DFT results

Crystal  Space group  Functional  Result  experimental value
Ir2S3  Pbcn  HSE06  heat of formation -0.58 eV per atom  formation enthalpy -234 kJ/mol
TlHgCl3  Pnma  optB88-vdW  calculated band gap Eg 2.37 eV  band gap 2.74 eV (single crystal, 292 K, optical absorption edge)
Cd4As2I3  Pa-3  MS2  mean atomic volume 30.8 Å³/atom  volume 30.46 Å³/atom (diffraction)
CdCl2-type NiI2  R-3m  RPBE  mean atomic volume 40.0 Å³/atom  -